DFT results

[mBEEF] cubic Y₂AuMg intermetallic in No. 225, biaxially strained by -2% in the (111) plane: theoretical bandgap = 0.0 eV
[HSE06 hybrid DFT] cubic CaLaAuCd intermetallic in No. 216, same cell size and shape as CaLaAuZn: theoretical bandgap = 0.0 eV
[DFT-LDA] KNaLiAg3P2 in R3m: theoretical bandgap = 0.4 eV
[mTASK] C22H18Cl2N2Pd in P-1, at 2 GPa: theoretical bandgap = 3.1 eV
[HSE06 hybrid DFT] In5AlGa2PAs7 in Pm, -4.5% biaxial strain in the (100) plane, other dimensions held: theoretical bandgap = 1.2 eV
[CAM-B3LYP] orthorhombic Cs₆O₂ClBr in No. 65: theoretical bandgap = 4.7 eV
[r2SCAN+D3(BJ)] V2Se3 in C2/m, +0.8% uniaxial strain along [010]: theoretical bandgap = 0.0 eV
[sX-LDA] C4H4Cl2 in P-1, at 3 GPa: theoretical bandgap = 2.8 eV
[HSE06 hybrid DFT] body-centered cubic tantalum, under +1.12% shear between [001] and [110]: theoretical bandgap = 0.0 eV [expt.: unstrained Ta (Im-3m): band gap = 0 eV (a metal, no gap)]
[r2SCANh] alpha-magnesium pyrovanadate in No. 14, -2% [010] uniaxial strain: theoretical bandgap = 4.5 eV
[DFT (PBEsol)] monoclinic InGa₅P₂As₄ in No. 6, biaxially strained by +2.4% in the (001) plane: theoretical bandgap = 0.2 eV
[HSE06 hybrid DFT] AgCu2AsSe4 in P-42m: theoretical bandgap = 0.0 eV
[HSE06 hybrid DFT] hexagonal diamond silicon: theoretical bandgap = 1.0 eV [expt.: band gap = 1.2 eV (4-layer polytype, optical transmission)]
[DFT-LDA] tetragonal V₂MoNi intermetallic in No. 123, at 1.5 GPa: theoretical bandgap = 0.0 eV
[HSE06+D3] cubic SiCl₄ (silicon tetrachloride) in No. 217: theoretical bandgap = 7.2 eV
[r2SCAN+D3(BJ)] monoclinic Ni₂TeSe₃ in No. 12: theoretical bandgap = 0.0 eV